| Crystal | Space group | Case | expt. | Method | Remark | Result |
|---|---|---|---|---|---|---|
| Ge3Si3N8 | R3, No. 146 | N-site Se (next to 3 Ge), 1/16 substitution | - | DFT-PBEsol | doubtful | net spin moment of the cell 0.408 μB; largest spin moment on one atom 0.031 μB |
| zinc-blende AlSb | - | neutral missing Sb atom, supercell of 32 atoms | - | DFT-PBE | - | mean outward shift of the defect site's first shell of neighbours -0.300 Å; largest shift of a host atom 0.300 Å |
| Fe2Co2PtNi(110) surface | P4/mmm, No. 123 | 6.1-Å-thick slab | - | DFT-PBEsol | - | net moment 1.79 μB/atom |
| orthorhombic SnS(010) surface | Pnma, No. 62 | 8.1-Å-thick slab | SnS (Pnma): electron affinity 3.65 eV (single crystal, 300 K, XPS and IPES) | DFT-PBEsol | - | electron affinity 4.06 eV |
| Ti6GaAl5 | C2/m, No. 12 | neutral missing Al atom (site 1 of 3), 36-atom host supercell, chemical potentials taken from the elemental phases | - | DFT-PBEsol | - | defect formation energy 2.77 eV |
| TiZr3SSe7 | P3m1, No. 156 | neutral missing Zr atom (site 2 of 3), supercell of 36 atoms | - | DFT-r2SCAN | - | density of states within about 0.4 eV of the Fermi level 0.367 states/eV per atom |
| Al2AsSb(11-20) surface | R3m, No. 160 | 12.7-Å-thick slab | - | DFT-PBE | - | mean distance to the nearest neighbour 2.526 Å; distance between the film's outermost nuclei 11.52 Å; shortest distance between two atoms 2.452 Å |
| NaAgN2O4 | Cm, No. 8 | - | - | DFT-PBE | - | mean electronic relative permittivity 2.871; long-wavelength refractive index (mean over directions) 1.694 |
| W2MoSi6 | Fmmm | - | - | DFT-r2SCAN | doubtful: it includes the strain energy of another functional's geometry | energy of formation -0.36 eV/atom |
| Sb2Te3 | R-3m, No. 166 | 2D sheet, 3-layer stack | bulk Sb2Te3 (layered quintuple-layer structure, R-3m): band gap 0.2 eV (scanning tunneling spectroscopy) | DFT-HSE06 | - | calculated band gap 0.43 eV |
| ScInGa2O6 | R3 | - | - | DFT-PBEsol | doubtful | hole mass (harmonic mean over directions) 1.909 m_e |
| InGa5Te6 | Cm, No. 8 | 2D sheet, 1L | - | r2SCAN+D3(BJ) | - | mean distance to the nearest neighbour 2.576 Å; height between the outermost atoms 5.562 Å; lattice constant a 4.119 Å; lattice constant b 23.67 Å |
| HfZr2N3 | Immm, No. 71 | - | - | PET-OMAD-S (machine-learned potential) | - | volume 11.6 Å³/atom |
| Al6Ga2P7N | Cm, No. 8 | - | - | PET-MAD-S 1.6+D3(BJ) (machine-learned potential) | - | bulk modulus 92 GPa |
| GaAl5N6 | R3, No. 146 | neutral missing Al atom (site 1 of 3), supercell of 48 atoms | - | DFT-r2SCAN | - | net spin moment of the cell 3 μB; largest spin moment on one atom 0.466 μB |
| CaNi2Ge2 | I4/mmm | - | - | DFT-PBEsol | - | lattice constant a 4.037 Å; lattice constant c 9.907 Å; density 6.226 g/cm³; mean distance to the nearest neighbour 2.496 Å; shortest distance between two atoms 2.335 Å |
| SiGe | Ama2, No. 40 | neutral missing Ge atom (next to 1 Ge and 3 Si), Ge-rich environment, 32 atoms per supercell | - | DFT-PBEsol | doubtful: a label or description may not fit the structure that was computed | defect formation energy 2.44 eV |
| VO2(R) | - | (001) surface, 5.7-Å-thick slab | - | DFT-r2SCAN | doubtful: it includes the strain energy of another functional's geometry | surface energy 1.28 J/m2 |
| HfZrVN3 | P3m1 | (11-20) surface, 7.9 Å film | - | DFT-PBE | doubtful | density of states within about 0.2 eV of the Fermi level 0.592 states/eV per atom |
| MgZnCl4 | - | 2D sheet | - | DFT-HSE06 | - | electron affinity 2.92 eV |
| HfZrTi6O16 | Pmmm | - | - | DFT-r2SCAN | doubtful: the cell and its end members may not have kept one structure | energy of mixing from HfTi3O8 and ZrTi3O8 in the Immm structure 0.208 meV/atom |
| WMoSeTe3 | P3m1, No. 156 | neutral W on the Se site, supercell of 24 atoms | - | DFT-PBE | - | calculated widest gap near the Fermi level 0.229 eV; calculated gap between filled and empty levels 0.000 eV |
| YScN2 | C2/m | (010) surface, 8.3 Å film | - | DFT-PBEsol | - | surface energy 2.53 J/m2 |
| beta-MgCl2 | P-3m1 | Au substituting for Mg, 1 in 9 | - | r2SCAN+rVV10 | - | net spin moment of the cell 1 μB; largest spin moment on one atom 0.466 μB |
| Cu2Sb | P4/nmm | (001) surface, 12.3 Å film | - | DFT-PBE | - | surface energy 0.45 J/m2 |
| K2SbNbO6 | Pmm2, No. 25 | K-site Na, 1/8 substitution | - | DFT-PBEsol | - | substitution energy 0.26 eV |
| α-SnO | - | - | volume 18.13 Å³/atom (296 K, diffraction) | vdW-DF-C09 | - | volume 17.7 Å³/atom |
| β-Na3PS4(001) surface | - | 17.3-Å-thick slab | - | DFT-PBEsol | - | ionization energy 5.71 eV |
| SnGeSiN4 | Pm | neutral Sn vacancy (site 1 of 2), 28-atom cell, from the pure elements | - | DFT-r2SCAN | doubtful: it includes the strain energy of another functional's geometry | defect formation energy 7.06 eV |
| YLuTa2O8 | P2, No. 3 | - | - | DFT-PBE | - | bulk modulus 88 GPa |
| LaSi2NbO8 | I-4m2, No. 119 | - | - | MACE-MPA-0 (machine-learned potential) | - | elastic constant C44 43.69 GPa; Poisson's ratio (Hill average) 0.349; longitudinal speed of sound in a polycrystal 7.080 km/s; transverse speed of sound in a polycrystal 3.413 km/s; elastic Debye temperature 495.5 K |
| ScGaN2(11-20) surface | P3m1, No. 156 | 8.4-Å-thick slab | - | DFT-PBEsol | - | surface energy 1.45 J/m2 |